According to r2SCANh, monoclinic ordered Sc0.125Ga0.875N in Cm, #8 has a static dielectric constant of 10.1.
At the Boltzmann equation in r2SCAN level, monoclinic Gd5Ru2O12 in C2/m, #12 (remark: without scattering by spins) shows a ratio of the best direction's lattice thermal conductivity to the worst's at 300 K by the Boltzmann equation in r2SCAN of 1.42, a lattice thermal conductivity in its worst direction at 300 K by the Boltzmann equation in r2SCAN of 8.10 W/(m K) and a mean lattice thermal conductivity in r2SCAN at 300 K of 9.5 W/(m K).
According to r2SCAN+rVV10, monoclinic In4Bi3 in P21/m, #11 has a bulk modulus of 46 GPa.
According to HSE06, orthorhombic BaAuScTe3 in Cmcm, #63 has a calculated least direct gap of 1.19 eV.
According to r2SCAN+rVV10, rhombohedral Pt2IrTe4 in R-3m, #166 has a formation energy of -0.34 eV/atom.
At the r2SCAN level, rhombohedral LiSr4CeCd4As7 in R3m, #160 shows a calculated least direct gap of 0.35 eV.
At the r2SCAN level, monoclinic LiErMgWN4 in Pc, #7 shows a volume of 13.4 Å³/atom.
At the G0W0@r2SCAN, before the exciton level, trigonal PbSi2O6 in P-31m, #162 shows a calculated band gap by G0W0, before the exciton of 3.27 eV.
According to r2SCAN, Ba2CaLa2Ce3O12 in Amm2 has a formation energy of -3.47 eV/atom.
According to perturbation theory (r2SCAN), rhombohedral KLi4Mg2Bi2Sb in R3m, #160 (temperature: 600, bands: hse06, carriers: electrons, doping: 19) has an electronic permittivity, as AMSET was given it of 9.2.
According to HSE06 with spin-orbit coupling where it matters, at 300 K, trigonal ZnGaPS in P3m1, #156 has a density-of-states mass of the electrons in HSE06 of 2.23 mₑ.
At the r2SCAN level, orthorhombic NaMgBrCl2 in Pnma, #62 shows a bulk modulus of 33 GPa.
According to r2SCAN, the (1-10) surface of Cr2SiO5 in P-1 has a surface energy of 1.63 J/m2.
At the r2SCAN+rVV10 level, a (11-20) slab of trigonal ordered Ga0.5Al0.5SiAs in P3m1, #156 shows a surface energy of 1.16 J/m2.
According to AMSET without the carriers' screening of phonons (r2SCAN's bands fitted to HSE06's, without spin-orbit coupling), orthorhombic ordered Cd0.5Zn0.5Sb0.5As0.5 in P212121, #19 (temperature: 600, bands: hse06, carriers: holes, doping: 19) has a Seebeck coefficient with 10¹⁹ holes per cm³ at 600 K by AMSET of 298 μV/K, a peak power factor with holes at 600 K by AMSET of 26.4 μW/(cm K²), a peak power factor with holes at 600 K by AMSET along the best axis of 32.0 μW/(cm K²), a ratio of the best axis's peak power factor with holes at 600 K by AMSET to the worst axis's at that doping of 1.8 and a peak figure of merit with holes at 600 K for an assumed lattice of 0.91.
At the r2SCAN level, a (102) slab of tetragonal HfZrCu in P4/nmm, #129 shows a surface energy of 2.01 J/m2.
At the optB86b-vdW level, rhombohedral TaSe2 in R-3m, #166 shows a calculated band gap of 0.00 eV. As measured, TaSe2 (P63/mmc) has a band gap of 0 eV (a metal, no gap).
According to a thermal average over PBEsol's bands (fitted to HSE06's), orthorhombic TiO2 in Pmmn, #59 (carriers: both) has a holes' conductivity mass on HSE06's bands of 1.138 mₑ.
According to HSE06, AcAs in Fm-3m has a calculated band gap of 0.43 eV.
According to r2SCAN, a (010) slab of orthorhombic Ta3W4B2 in Cmmm, #65 has a work function of 5.10 eV.
According to HSE06, monoclinic GaVO4 in P21/c, #14 has a calculated least direct gap of 5.07 eV.
At the HSE06 level, PdP2 in Pa-3 shows a calculated band gap of 0.37 eV. Measurements on PdP2 (C2/c) find a band gap of 0.65 eV.
At the Boltzmann equation in r2SCAN+rVV10 level, tetragonal AgZn2InTe4 in I-42m, #121 (temperature: 300) shows a mean lattice thermal conductivity at 300 K by the Boltzmann equation in r2SCAN of 3.67 W/(m K), a lattice thermal conductivity in its worst direction at 300 K by the Boltzmann equation in r2SCAN of 3.29 W/(m K), a ratio of the best direction's lattice thermal conductivity to the worst's at 300 K by the Boltzmann equation in r2SCAN of 1.17, a mean width of the phonons, as a share of their frequency, at 300 K by the Boltzmann equation in r2SCAN of 1.79 % and a share of the lattice thermal conductivity that is tunnelling between modes at 300 K by the Boltzmann equation in r2SCAN of 2.42 %.
According to r2SCAN, AlSi2C2N in P3m1 has an electronic permittivity by r2SCAN of 5.77.
According to HSEsol, rhombohedral ordered BaHf0.375Zr0.625O3 in R-3m, #166 has a magnetic moment of 0.00 μB/atom.
According to r2SCAN, monoclinic Y2GaRuO6 in P21/c, #14 (remark: the magnetic order is undecided) has a magnetic moment of 0.00 μB/atom.
At the r2SCAN level, orthorhombic GeO2 in Pbca, #61 (temperature: 500) shows a lattice thermal conductivity in its best direction at 500 K by the Boltzmann equation in r2SCAN of 12.18 W/(m K), a mean lattice thermal conductivity with one isotope of each element at 500 K by the Boltzmann equation in r2SCAN of 12.15 W/(m K), a share of the heat-carrying phonons' scattering that is by four-phonon collisions at 500 K by the Boltzmann equation in r2SCAN of 3.6 %, a free path beyond which half of the heat is carried at 500 K by the Boltzmann equation in r2SCAN of 35.4 nm, a lattice thermal conductivity along a at 500 K by the Boltzmann equation in r2SCAN of 11.57 W/(m K) and a lattice thermal conductivity along b at 500 K by the Boltzmann equation in r2SCAN of 12.11 W/(m K).
At the HSE06 with spin-orbit coupling where it matters, at 300 K level, half-Heusler NbIrGe shows a density-of-states mass of the electrons in HSE06 of 0.60 mₑ.
According to r2SCAN, a (110) slab of cubic LiNi2Sn in Fm-3m, #225 (no spin) has a surface energy of 1.11 J/m2.
According to HSE06, Zn3BeTe4 in P-43m has a calculated least direct gap of 2.73 eV.
At the r2SCAN level, hexagonal InTi3N2 in P63/mmc, #194 shows a density of 6.26 g/cm³, an energy above competing phases of 19 meV/atom, a cohesive energy of 5.78 eV/atom and a states at Fermi level of 0.54 per eV per atom.
At the r2SCAN level, a (321) slab of G-phase MnAl12 shows a surface energy of 1.26 J/m2.